Q: What does PBEsol give for Ga<sub>3</sub>Pt<sub>2</sub>Y<sub>2</sub> (space group P-1)?
A: The mean atomic volume is 18.5 Å3/atom.

Task: estimate the PET-OMat-S (machine-learned potential) result for Au<sub>5</sub>CoCu<sub>2</sub>Sc<sub>8</sub> (space group I4/mmm).
Answer: mean atomic volume 18.6 Å3/atom

When AgO (C2/c) is measured, the volume is 13.33 Å³/atom (diffraction).
Task: estimate the PBEsol result for AgO (space group C2/c) (remark: doubtful: it relaxed to a cell whose proportions differ from the given one's by over 8%).
Answer: mean atomic volume 14.6 Å3/atom

Q: What does PBEsol give for ordered Ag<sub>4</sub>Al<sub>0.5</sub>Ga<sub>2.5</sub> (space group Pm)?
A: The mean atomic volume is 16.6 Å3/atom.